Computed values

At the HSE06 level, PbSi$_{5}$C$_{6}$ [P3m1] shows a theoretical band gap of 1.01 eV.
At the rev-vdW-DF2 level, Cr$_{2}$OSBr$_{2}$ [Pmm2] shows a theoretical band gap of 0.20 eV.
According to HSE06@PBE, InAl$_{3}$O$_{6}$ [Cm] (ε$_{biax}$ = -1% in the (001) plane) has a theoretical band gap of 4.83 eV.
According to LDA, VSeTe [P-6m2] (P-6m2 configuration, 5% heteroatomic pairs) has a theoretical band gap of 0.00 eV.
According to HSEsol, BiSbS$_{3}$ [Cm] has a theoretical band gap of 0.74 eV.
According to HSE06, Sc$_{4}$In$_{3}$YN$_{8}$ [Pm] has a theoretical band gap of 2.04 eV.
At the LDA level, WSSe [P-6m2] shows a theoretical band gap of 0.81 eV. When WSSe (P3m1) is measured, the optical gap is 1.84 eV (film, 1 layer, photoluminescence band centre).
According to B3LYP, SrCaF4 [R-3m] (+3% biaxial strain in the (0001) plane, other dimensions held) has a theoretical band gap of 9.02 eV.
At the r2SCAN level, NaGaTe2 [I-42d] shows a theoretical band gap of 1.96 eV.
According to rev-vdW-DF2, Ge$_{4}$S$_{2}$SeTe [Pm] has a theoretical band gap of 0.27 eV.
According to HSE06@PBE, LuAlO$_{3}$ [C2/m] (at p = 6 GPa) has a theoretical band gap of 6.18 eV.
At the HSE06 level, ottemannite Sn$_{2}$S$_{3}$ [Pnma] (under +1.5% shear between [010] and [001]) shows a theoretical band gap of 1.09 eV. When unstrained Sn2S3 (Pnma) is measured, the band gap is 1.1 eV (single crystal, XPS and inverse photoemission).
At the SCAN level, cubic perovskite NaNbO$_{3}$ shows a theoretical band gap of 2.07 eV. When it is measured, the optical gap is 3.29 eV (cubic, powder, polymerised gel synthesis, UV-visible absorption).
At the LDA level, NbVReWS$_{8}$ [Pmm2] shows a theoretical band gap of 0.00 eV.
At the PBE level, Sc$_{4}$HgPb [P-6m2] shows a theoretical band gap of 0.00 eV.
According to PBE, a 2D sheet of Ge$_{4}$NF$_{4}$Cl has a theoretical band gap of 3.10 eV.
According to PBE, ScBiO$_{3}$ [R3c] has a theoretical band gap of 3.11 eV.
At the HSE06@PBE level, Li$_{3}$SnC$_{2}$ [Imm2] shows a theoretical band gap of 0.73 eV.
According to r2SCAN+D3(BJ), ZnSnO$_{2}$ [P4mm] has a theoretical band gap of 1.72 eV.
At the GW (G0W0@PBE) level, zinc-blende AlAs [F-43m] (ε$_{biax}$ = -1% in the (001) plane) shows a theoretical band gap of 2.01 eV. In experiments on unstrained AlAs (F-43m), the band gap is 2.16 eV.
According to LAK, BaCaTi$_{2}$O$_{6}$ [Fm-3m] has a theoretical band gap of 2.39 eV.
At the HSE06 level, rutile-type SiO$_{2}$ shows a theoretical band gap of 7.10 eV. In experiments on SiO2 (P42/mnm), the optical gap is 8.75 eV (single crystal, 290 K, optical absorption threshold).
According to HSE06+D3(BJ)-ATM, Cu$_{2}$GaScO$_{4}$ [P-3m1] has a theoretical band gap of 2.48 eV.
According to GFN1-xTB (tight binding), SbB$_{7}$N$_{8}$ [Imm2] has a theoretical band gap of 0.00 eV.
At the PBE level, MgZnO$_{2}$ [I4$_{1}$/amd] shows a theoretical band gap of 1.98 eV. Experimentally, MgZnO2 (alloy, P63mc) has a band gap of 4.5 eV (film).
At the TPSS level, Cu$_{2}$O$_{3}$ [Pn-3m] (in the Ag$_{2}$O$_{3}$ lattice) shows a theoretical band gap of 0.00 eV.
According to WC+SOC, CoNi$_{2}$Sn$_{6}$ [I4/mmm] has a theoretical band gap of 0.00 eV.
At the GW (G0W0@PBE) level, cubic CdS [F-43m] (-3% uniaxial strain parallel to [001]) shows a theoretical band gap of 1.86 eV. In experiments on unstrained CdS (sphalerite, F-43m), the band gap is 2.42 eV (298 K).
At the HSE06 level, BaCaPI [Pmm2] shows a theoretical band gap of 1.26 eV.
At the vdW-DF-cx level, La$_{2}$FeAlO$_{6}$ [P4/mmm] (at p = 20 GPa) shows a theoretical band gap of 0.00 eV.
According to GW (G0W0@PBE), LuTaO4 [P-4m2] (remark: doubtful) has a theoretical band gap of 2.79 eV.
At the PBE level, PtNiSi$_{2}$ [Pmn2$_{1}$] (+0.75% uniaxial strain parallel to [010]) shows a theoretical band gap of 0.00 eV.